Simulation summary

Sc<sub>2</sub>GaAlN<sub>4</sub> (space group C2/m) was studied in DFT (r2SCAN), where its E<sub>f</sub> equals -1.4 eV/atom. Within MACE-MPA-0+D3(BJ) (machine-learned potential), ScAgSnS4 (space group Imma) is found to have an E<sub>f</sub> of -1.0 eV/atom. bismuth vanadium tetraoxide (space group C2) was studied in AM05 (remark: doubtful: it includes the strain energy of another functional's geometry), where its E<sub>f</sub> equals -1.9 eV/atom. Mg<sub>2</sub>Sc<sub>2</sub>Pd<sub>5</sub>Pt<sub>7</sub> (space group I-42m) was studied in hybrid DFT (HSE06), where its E<sub>f</sub> equals -0.9 eV/atom. CaZnAsH (space group R-3m) was studied in PET-OMat-S (machine-learned potential), where its E<sub>f</sub> equals -0.7 eV/atom. Y<sub>3</sub>IrO<sub>7</sub> (space group C222<sub>1</sub>) was studied in mBEEF (remark: not the ground state; doubtful: it includes the strain energy of another functional's geometry), where its E<sub>f</sub> equals -3.0 eV/atom. Within BEEF-vdW, MnRuIn<sub>2</sub>Sn<sub>2</sub> (space group P42<sub>1</sub>2) (remark: doubtful: it includes the strain energy of another functional's geometry) is found to have an E<sub>f</sub> of 0.0 eV/atom. MoPt2SeS4Te (space group P1) was studied in MACE-MPA-0 (machine-learned potential) (remark: doubtful: it includes the strain energy of another functional's geometry), where its E<sub>f</sub> equals -0.3 eV/atom. Within DFT (LDA), Cd<sub>4</sub>O<sub>2</sub>TeSe (space group I-4) (remark: doubtful: it includes the strain energy of another functional's geometry) is found to have an E<sub>f</sub> of -0.7 eV/atom. Within DFT-PBEsol, Ca<sub>2</sub>ZrPt<sub>3</sub>Ge<sub>4</sub> (space group P-4m2) is found to have an E<sub>f</sub> of -0.8 eV/atom. ordered Ca<sub>4</sub>Mg<sub>2.5</sub>Zn<sub>0.5</sub> (space group Cmmm) was studied in DFT (r2SCAN), where its E<sub>f</sub> equals -0.1 eV/atom. Ta<sub>6</sub>Co<sub>7</sub> (space group R-3m) was studied in N12 (remark: doubtful: it includes the strain energy of another functional's geometry), where its E<sub>f</sub> equals -0.2 eV/atom. In<sub>2</sub>AlGa<sub>3</sub>P<sub>4</sub>As<sub>2</sub> (space group C2) was studied in DFT (r2SCAN), where its E<sub>f</sub> equals -0.5 eV/atom. L12 ScRh<sub>3</sub> was studied in OFR2 (remark: doubtful: it includes the strain energy of another functional's geometry), where its E<sub>f</sub> equals -0.6 eV/atom. In experiments on ScRh3 (Pm-3m), the formation enthalpy is -206.8 kJ/mol (powder, direct synthesis calorimetry). Within MACE-MPA-0 (machine-learned potential), YBiSe (space group P4/nmm) is found to have an E<sub>f</sub> of -1.2 eV/atom. Mg2GaAl2 (space group P2/m) was studied in DFT (r2SCAN), where its E<sub>f</sub> equals 0.0 eV/atom. Within r2SCAN+D4, SrAu<sub>2</sub>ZnGa (space group I-4m2) is found to have an E<sub>f</sub> of -0.6 eV/atom. copper(II) tantalate (space group P-1) was studied in DFT-PBEsol (remark: not the ground state), where its E<sub>f</sub> equals -2.3 eV/atom. Within r2SCAN+SOC, Ti<sub>3</sub>W<sub>3</sub>Al<sub>2</sub> (space group R32) (remark: doubtful: it includes the strain energy of another functional's geometry) is found to have an E<sub>f</sub> of -0.2 eV/atom. Ba<sub>3</sub>Ag<sub>7</sub>In<sub>2</sub> (space group R-3m) was studied in DFT-PBEsol, where its E<sub>f</sub> equals -0.2 eV/atom. AlVNb<sub>2</sub>O<sub>8</sub> (space group Cm) was studied in DFT (LDA) (remark: doubtful: it includes the strain energy of another functional's geometry), where its E<sub>f</sub> equals -3.1 eV/atom. Ba<sub>2</sub>AlSiP (space group P2<sub>1</sub>/m) was studied in optPBE-vdW (remark: doubtful: it includes the strain energy of another functional's geometry), where its E<sub>f</sub> equals -0.7 eV/atom. MoPbO<sub>4</sub> (space group I4<sub>1</sub>md) was studied in DFT-PBEsol, where its E<sub>f</sub> equals -1.6 eV/atom. Experiment gives MoPbO4 (wulfenite, I41/a) a formation enthalpy of -1051.9 kJ/mol, or -1.817 eV/atom (298.15 K). Within DFT-PBEsol, RuCo<sub>4</sub>Si<sub>5</sub> (space group P4/mmm) is found to have an E<sub>f</sub> of -0.5 eV/atom. Within r2SCAN+SOC, SrCaAu<sub>2</sub>Zn<sub>2</sub> (space group P-3m1) (remark: doubtful: it includes the strain energy of another functional's geometry) is found to have an E<sub>f</sub> of -0.6 eV/atom. Within PET-OMAD-S (machine-learned potential), Ti2Ru (space group Cmcm) is found to have an E<sub>f</sub> of -0.5 eV/atom. SrIrBN (space group P4/nmm) was studied in hybrid DFT (HSE06) (remark: doubtful: it includes the strain energy of another functional's geometry), where its E<sub>f</sub> equals -0.8 eV/atom. Within hybrid DFT (HSE06), Pd<sub>3</sub>CuIn<sub>2</sub> (space group P4/mmm) (remark: doubtful: it includes the strain energy of another functional's geometry) is found to have an E<sub>f</sub> of -0.6 eV/atom. TaMoRuCo<sub>5</sub> (space group Amm2) was studied in DFT (r2SCAN), where its E<sub>f</sub> equals 0.0 eV/atom. Cs<sub>2</sub>Ga<sub>3</sub> (space group I4/mmm) was studied in PET-MAD-S 1.6 (machine-learned potential), where its E<sub>f</sub> equals -0.2 eV/atom. Within DFT (LDA), Be<sub>2</sub>MgZnGe<sub>4</sub>N<sub>8</sub> (space group Pm) (remark: doubtful: it includes the strain energy of another functional's geometry) is found to have an E<sub>f</sub> of -0.7 eV/atom. LuS<sub>2</sub> (space group P2<sub>1</sub>/c) was studied in DFT (r2SCAN) (remark: doubtful: it includes the strain energy of another functional's geometry), where its E<sub>f</sub> equals -1.9 eV/atom.